Simulation summary

| Crystal | Space group | Functional | Calculated largest energy gap near the Fermi level [eV] | Calculated highest occupied to lowest unoccupied eigenvalue gap [eV] | lab value |
|---|---|---|---|---|---|
| In2CaAs2O7 | R32, no. 155 | hybrid DFT (HSE06) | 4.242 | 4.242 | - |
| ZnCd3O4 | Pmn21, no. 31 | B3LYP | 1.638 | 1.638 | ZnCd3O4 (alloy, Fm-3m): optical gap = 2.8 eV |
| cinnabar-type mercury(II) selenide | P3221, no. 154 | rev-vdW-DF2 | 0.609 | 0.609 | HgSe (F-43m): band gap = 0.0 eV (zero-gap material) |
| In2YCsBr6 | R3, no. 146 | DFT-PBEsol | 2.740 | 2.740 | - |